formula; space group; functional; volume [Å³ per atom]; lab value
Sr3Ca5; Cmmm; r²SCAN; 47.9; -
CaAsP; #6; r²SCAN; 21.8; -
CaRuO3; I4/mcm; r²SCAN; 11.4; CaRuO3 (Pnma): volume 11.29 Å³/atom (diffraction)
C12H14Cl8N2Sb2; #2; r2SCAN+rVV10; 14.3; volume 14.87 Å³/atom (diffraction)
CmCd3P3; P63/mmc; r²SCAN; 23.6; -
Y3RhPt2Sn3; #189; r²SCAN; 21.4; -
Ba2Sr3Zn4; #14; r²SCAN; 36.4; -
VWP4; #8; r²SCAN; 14.2; -
ordered SnSe0.75S0.25; #13; r2SCAN+rVV10; 26.3; -
ScSe; P63/mmc; r²SCAN; 20.4; ScSe (Fm-3m): volume 20.09 Å³/atom (diffraction)
YCu2Si2; #139; r²SCAN; 15.6; -
MoIr5Al4; #123; r²SCAN; 13.7; -
ReTc2Se4; P1; r²SCAN; 21.2; -
MnPdCu2; #59; r²SCAN; 13.2; -
Nb4CoGa; #124; r²SCAN; 16.3; -
VRuIrZn; #216; r²SCAN; 13.4; -
Rb2BaSn2Te4; #12; r2SCAN+rVV10; 39.2; -
RbLa2Ti2TaO10; #99; r²SCAN; 14.2; -
LaMgAg4In2; #166; r²SCAN; 21.7; -
Zr5CSb3; #193; r²SCAN; 20.0; -
C28H22CuN8O6; P-1; r2SCAN+rVV10; 9.3; -
K2CoCl2F4; C2/m; r2SCAN+U; 18.5; -
BaAl2Si2O8; #164; r²SCAN; 14.8; BaAl2Si2O8 (P21/c): volume 14.35 Å³/atom (diffraction)
Hf2Cr3Ir; #194; r²SCAN; 15.8; -